Simulation summary

r2SCAN+D3(BJ) gives W3S2Se2Te2 in P3m1 (-2% biaxial strain in the (0001) plane) a V/N of 21 A^3/atom.
PBEsol predicts that Hf4TiNbN6 in P3m1, no. 156 has a V/N of 11 A^3/atom.
PBEsol gives TiWO5 in Amm2, no. 38 a V/N of 13 A^3/atom.
PET-OMat-S (machine-learned potential) gives Zr4VB3N2 in R-3m, no. 166 a V/N of 13 A^3/atom.
r2SCAN predicts that TiW2MoCo8 in P3m1 has a V/N of 12 A^3/atom.
PBEsol predicts that In2HfBr2I4 in C2/m, no. 12 (biaxial ε_∥ = +1.5%, (100) plane) has a V/N of 36 A^3/atom.
HSE06 predicts that Au4Ag4Si in I4/mmm, no. 139 (remark: doubtful: it relaxed to a cell whose proportions differ from the given one's by over 8%) has a V/N of 17 A^3/atom.
PET-OMat-S (machine-learned potential) predicts that SrLaZn2Si2 in Pmma has a V/N of 23 A^3/atom.
HSEsol gives Sc4AuCu2Ga in R-3m, no. 166 a V/N of 18 A^3/atom.
PET-OMat-S (machine-learned potential) predicts that MnFe2In in P4/mmm, no. 123 has a V/N of 14 A^3/atom.
r2SCAN+D3(BJ) gives C12H12Br2Cl2CuN2 in P-1, no. 2 (biaxial ε_∥ = -1.5%, (001) plane) a V/N of 12 A^3/atom. Experiment gives unstrained C12H12Br2Cl2CuN2 (P-1) a volume of 12.40 Å³/atom (111 K, diffraction).
SevenNet-0 (machine-learned potential) gives LaLuK2F8 in P4/mmm, no. 123 a V/N of 16 A^3/atom.
r2SCAN gives SrCuTeO6 in P-31c, no. 163 (biaxial ε_∥ = +1.6%, (0001) plane) a V/N of 14 A^3/atom.
r2SCAN+rVV10 gives V2Pd3Pt3 in Fmmm a V/N of 14 A^3/atom.
r2SCAN gives CrAu2 in Pnma, no. 62 (remark: not the ground state) a V/N of 17 A^3/atom.
MACE-MPA-0+D3(BJ) (machine-learned potential) predicts that MgCu2F12 in P-4m2, no. 115 (under 2 GPa pressure) has a V/N of 13 A^3/atom.
PBEsol predicts that BiSbS3 in Cc, no. 9 has a V/N of 24 A^3/atom.
r2SCAN predicts that B2 TaRu has a V/N of 16 A^3/atom. In experiments on it, the volume is 16.19 Å³/atom (diffraction).
MACE-MPA-0+D3(BJ) (machine-learned potential) predicts that Na2TlNbO4 in I-42m, no. 121 has a V/N of 17 A^3/atom.
PET-MAD-S 1.6 (machine-learned potential) gives Al in Pm-3n a V/N of 16 A^3/atom. Experimentally, Al (Fm-3m) has a volume of 16.60 Å³/atom (diffraction).
rVV10 gives C20H14F4O4 in P-1, no. 2 (under 0.5 GPa pressure) a V/N of 9 A^3/atom. Experimentally, C20H14F4O4 (P-1) at ambient pressure has a volume of 10.13 Å³/atom (203 K, diffraction).
r2SCAN+D4 gives 87R-SiC (biaxial ε_∥ = +0.8%, (0001) plane) a V/N of 10 A^3/atom. Experimentally, unstrained SiC (R3m) has a volume of 10.34 Å³/atom (diffraction).
r2SCAN gives NbPd2 in Immm (+2.4% biaxial strain in the (001) plane) a V/N of 16 A^3/atom.
PBEsol gives MgCo2AsP in Cm, no. 8 (remark: doubtful: it relaxed to a cell whose proportions differ from the given one's by over 8%) a V/N of 14 A^3/atom.
PBEsol gives Ga2B2As3Sb in P3m1, no. 156 (biaxial ε_∥ = +1%, (10-10) plane) a V/N of 19 A^3/atom.
PBEsol predicts that Mo3W3Si2 in R32 has a V/N of 15 A^3/atom.
r2SCAN predicts that Ga4Al3P2As5 in Imm2 (at 1 GPa) has a V/N of 22 A^3/atom.
LDA gives Zr5C4O in Immm, no. 71 a V/N of 12 A^3/atom.
r2SCAN predicts that Mg3RuPd2Ge3 in P-62m, no. 189 has a V/N of 16 A^3/atom.
PET-OMat-S (machine-learned potential) gives Rh4NiCu in P3m1 (-0.8% uniaxial strain along [0001]) a V/N of 13 A^3/atom.
SevenNet-l3i5 (machine-learned potential) gives IrCo4Ni3 in C2/m, no. 12 a V/N of 11 A^3/atom.
TPSS gives IrRh2Pt12 in I4/m, no. 87 (under 20 GPa pressure) a V/N of 14 A^3/atom.